Calculated properties

We ran EAM (force field) on CoPd2Au2Cu (Pm) (+2% biaxial strain in the (001) plane) and found that its E(ε) − E(0) is 8.438 meV atom⁻¹ and its avg. in-plane stress (+ = tension) is 4.395 GPa. We ran DFT-PBE on Pd3Bi2Se2 (C2/m) and found that its DOS within ~0.4 eV of EF is 0.334 states/eV per atom. When Zr4Si3Ge (P2/m) (on the lattice of Ti4Si3Ge) is calculated with DFT-PBE, the mean nearest-neighbor separation is 2.623 angstrom and the mean bond length between the Zr site and its 12 nearest neighbours is 2.790 angstrom. When LaRu3Si2 (P6/mmm) (at 8 GPa) is calculated with DFT-r2SCAN (remark: doubtful: it relaxed to a cell whose proportions differ from the given one's by over 8%), the DOS within ~0.2 eV of EF is 0.292 states/eV per atom. When chalcopyrite AgGaSe2 is calculated with DFT-PBE, the cell volume per atom is 26.0 Å3/atom. Experimentally, AgGaSe2 (I-42d) has a volume of 24.42 Å³/atom (diffraction). When TaWC2 (R-3m) (+2.4% uniaxial strain along [1-100], other dimensions held) is calculated with DFT-PBE, the mean nearest-neighbor separation is 2.218 angstrom, the distance from tantalum to the closest atom in its first coordination shell is 2.233 angstrom and the largest Ta–ligand distance in the first coordination shell is 2.260 angstrom. When SiC3 (P-4m2) is calculated with DFT-PBEsol, the calculated band gap is 1.15 eV. We ran EAM (force field) on MoSi2-type Au2Al (-3% uniaxial strain along [001]) and found that its cell volume per atom is 17.3 Å3/atom. When CsAu3Se2 (P-3m1) (on the lattice of CsAu3S2) is calculated with DFT-PBEsol, the effective mass of electrons is 0.32 m0. We ran GW (G0W0 from PBE) on PbAs2Se2Te2 (R-3m) (remark: doubtful: the step to a band edge, which was taken from another method's bands, may not hold here) and found that its calculated smallest direct gap is 0.291 eV. When BaSrTi2O6 (R3m) (-0.75% biaxial strain in the (0001) plane) is calculated with rigid-ion Morse (force field) (remark: doubtful), the cell volume per atom is 12.3 Å3/atom. We ran DFT-PBEsol on Mg2ZrTiO6 (Fm-3m) and found that its effective mass of electrons is 0.28 m0. We ran DFT-PBEsol on Ge3Sn (P3m1) and found that its formation enthalpy is 0.05 eV/atom. When SnSi3Ge4 (Cm) (Cm order with 46% unlike pairs) is calculated with DFT-HSE06 (remark: doubtful: it includes the strain energy of another functional's geometry), the total energy with respect to the Cm configuration with 42% unlike-atom pairs is -7.157 meV atom⁻¹. We ran GW (G0W0 from LDA) on zinc-blende ZnO and found that its calculated band gap is 1.99 eV. Measurements on it find a band gap of 3.27 eV (zinc blende). When MnWSb2 (P-3m1) (at 4.5 GPa) is calculated with DFT-PBE, the unit-cell edge length a is 3.887 angstrom, the c is 5.964 angstrom, the calculated density is 10.26 g/cm³, the mean nearest-neighbor separation is 2.670 angstrom, the distance from antimony to the closest atom in its first coordination shell is 2.645 angstrom and the largest Sb–ligand distance in the first coordination shell is 2.746 angstrom. When In2O (Pn-3m) is calculated with PBE+SOC, the DOS within ~0.2 eV of EF is 0.551 states/eV per atom. When Sr4FeMoO8 (Cmmm) is calculated with PBE+U, the formation enthalpy is -2.73 eV/atom. We ran DFT (LDA) on CsLuFeO3 (Imm2) and found that its DOS within ~0.2 eV of EF is 0.605 states/eV per atom, its degree of spin polarisation around EF is -77.73 % and its maximum local spin moment is 2.410 Bohr magnetons. When NiPdSi (F-43m) is calculated with DFT-PBEsol, the formation enthalpy is -0.44 eV/atom. When Sn3ZnO4 (C2/m) is calculated with rev-vdW-DF2, the mean bond length between the Zn site and its 2 nearest neighbours is 2.102 angstrom. When Sc2GaAlO6 (Cm) (-1% uniaxial strain along [010]) is calculated with DFT-r2SCAN, the largest Sc–ligand distance in the first coordination shell is 2.240 angstrom and the average lateral strain is 0.206 %. When Mg2CdZnO4 (P4mm) is calculated with DFT-PBEsol, the unit-cell edge length a is 3.107 angstrom, the c is 8.783 angstrom, the calculated density is 5.688 g/cm³, the mean nearest-neighbor separation is 2.095 angstrom, the distance from oxygen to the closest atom in its first coordination shell is 2.030 angstrom and the largest O–ligand distance in the first coordination shell is 2.410 angstrom. When SnGe2Si2 (Cm) (+1.5% biaxial strain in the (001) plane) is calculated with DFT-r2SCAN, the cell volume per atom is 24.3 Å3/atom.